First-principles data

[r2SCAN] In3Se2S2 [R3m], neutral S vacancy defect (VS) (site 1 of 2), periodic cell with 28 atoms: density of states within about 0.4 eV of the Fermi level = 0.215 states/eV per atom
[v2-sregTM] Nb4AlC2P [P-6m2], neutral Al-on-Nb antisite (site 1 of 2), 32-atom cell: density of states within about 0.4 eV of the Fermi level = 0.386 states/eV per atom
[LDA] V2Ni13 [P-1], neutral V vacancy, 30-atom cell: density of states within about 0.4 eV of the Fermi level = 1.534 states/eV per atom, spin polarisation near the Fermi level = -11.03 %, net spin moment of the cell = 3.044 μB, largest spin moment on one atom = 0.294 μB
[r2SCAN] Fe4PtPd3 [Cmmm], neutral Pd-on-Fe antisite defect (PdFe), periodic cell with 32 atoms: density of states within about 0.4 eV of the Fermi level = 0.631 states/eV per atom, spin polarisation near the Fermi level = -59.70 %, net spin moment of the cell = 53.72 μB, largest spin moment on one atom = 3.352 μB
[r2SCAN] PbMn2O6 [P-31m], V substituting for Mn, 1 in 6 (remark: not the ground state): density of states within about 0.4 eV of the Fermi level = 0.137 states/eV per atom, spin polarisation near the Fermi level = -29.66 %, net spin moment of the cell = 14.41 μB, largest spin moment on one atom = 2.742 μB
[HSE06] Ca2Rh3P [R-3m], neutral Rh vacancy, 24-atom cell: density of states within about 0.4 eV of the Fermi level = 0.349 states/eV per atom
[MS0] PtCoNiCu3 [Cm]: density of states within about 0.4 eV of the Fermi level = 0.505 states/eV per atom, spin polarisation near the Fermi level = -27.49 %, largest spin moment on one atom = 2.120 μB
[PBEsol] CaMgPt2Al2 [P-3m1] (remark: doubtful): density of states within about 0.4 eV of the Fermi level = 0.371 states/eV per atom
[PBEsol] hcp aluminium [P6_3/mmc], substitutional Pt atom (PtAl), 1 out of 36 (remark: doubtful): density of states within about 0.4 eV of the Fermi level = 0.380 states/eV per atom
[SCAN] Zr4GaC2P [P-6m2]: density of states within about 0.4 eV of the Fermi level = 0.365 states/eV per atom
[LDA] CrTaF6 [P4/mmm]: density of states within about 0.4 eV of the Fermi level = 0.500 states/eV per atom, spin polarisation near the Fermi level = 7.76 %, largest spin moment on one atom = 3.214 μB
[WC] NbRh5Si [P4/mmm]: density of states within about 0.4 eV of the Fermi level = 0.748 states/eV per atom
[r2SCAN+SOC] RuCu4Al5 [Cm]: density of states within about 0.4 eV of the Fermi level = 0.305 states/eV per atom
[PBEsol] NbS [P-3m1], Sn substituting for Nb, 1 in 18: density of states within about 0.4 eV of the Fermi level = 0.580 states/eV per atom
[PBEsol] Sc4Si3 [I-43d]: density of states within about 0.4 eV of the Fermi level = 0.521 states/eV per atom
[WC] Sr2PdCuAs2 [P-6m2] (remark: doubtful): density of states within about 0.4 eV of the Fermi level = 0.271 states/eV per atom
[r2SCAN] HfCrAs [P31m], Mo atom occupying a Cr lattice site (MoCr), 1 out of 9: density of states within about 0.4 eV of the Fermi level = 0.709 states/eV per atom
[r2SCAN] WMoAl2 [P4mm], neutral W vacancy defect (VW), periodic cell with 32 atoms: density of states within about 0.4 eV of the Fermi level = 0.469 states/eV per atom
[r2SCAN] Sc5CSe4 [I4/m], neutral C self-interstitial (C_i), periodic cell with 30 atoms: density of states within about 0.4 eV of the Fermi level = 0.403 states/eV per atom
[BEEF-vdW] ScFeCo2Sb2 [Pmn2_1]: density of states within about 0.4 eV of the Fermi level = 0.500 states/eV per atom, spin polarisation near the Fermi level = 39.95 %, largest spin moment on one atom = 2.697 μB
[r2SCAN] VCo2Ga3 [P4/mmm], Si atom occupying a Ga lattice site (Si_Ga) (13-fold site), 1 out of 12: density of states within about 0.4 eV of the Fermi level = 0.525 states/eV per atom, spin polarisation near the Fermi level = 6.94 %, net spin moment of the cell = 4.032 μB, largest spin moment on one atom = 0.691 μB
[HSEsol] Ru2Co5Ni3 [P3m1], Fe atom occupying a Co lattice site (FeCo) (next to 9 Co and 3 Ru), 20% Fe-doped: density of states within about 0.4 eV of the Fermi level = 0.548 states/eV per atom, spin polarisation near the Fermi level = -41.36 %, largest spin moment on one atom = 3.263 μB
[r2SCAN] Mg2PtSn [P4/mmm]: density of states within about 0.4 eV of the Fermi level = 0.342 states/eV per atom
[MS0] Nb3Ru [Fm-3m], neutral interstitial C atom (C_i), periodic cell with 32 atoms: density of states within about 0.4 eV of the Fermi level = 0.583 states/eV per atom
[HISS] Pd3S [Cmcm], Sb atom occupying a Pd lattice site (SbPd) (10-fold site), 8.33% Sb-doped: density of states within about 0.4 eV of the Fermi level = 0.311 states/eV per atom
[r2SCAN] MgPt4Zn2Ge [P4/mmm], Ni atom occupying a Zn lattice site (NiZn) (next to 4 Ge and 8 Pt), 25% Ni-doped: density of states within about 0.4 eV of the Fermi level = 0.325 states/eV per atom, spin polarisation near the Fermi level = -22.22 %, net spin moment of the cell = 0.778 μB, largest spin moment on one atom = 0.647 μB
[HSEsol] SrAgO2 [P4/mmm]: density of states within about 0.4 eV of the Fermi level = 0.126 states/eV per atom
[HISS] Ti6Ge2Si [P31m]: density of states within about 0.4 eV of the Fermi level = 0.434 states/eV per atom
[PBEsol] Co3B (tricobalt boride) [I-42m]: density of states within about 0.4 eV of the Fermi level = 1.081 states/eV per atom, spin polarisation near the Fermi level = -48.36 %, largest spin moment on one atom = 1.302 μB; vs measured: Co3B (Pnma): ordered moment = 1.116 μB (for Co, saturation magnetization)
[r2SCAN+SOC] Mo7Ni [Im-3m], neutral Mo vacancy defect (VMo) (next to 8 Mo), periodic cell with 32 atoms (remark: doubtful: the average over energy may be far from the value at the Fermi level itself, and can even change the other way): density of states within about 0.4 eV of the Fermi level = 0.907 states/eV per atom
[HSE06] Y6Al2O [Fm-3m], Ge atom occupying an Al lattice site (GeAl), 12.5% Ge-doped: density of states within about 0.4 eV of the Fermi level = 0.766 states/eV per atom
[PBEsol] Mg5In4Ga [P4/mmm], Pb substituting for In (site 2 of 2), 1 in 16 (remark: doubtful): density of states within about 0.4 eV of the Fermi level = 0.372 states/eV per atom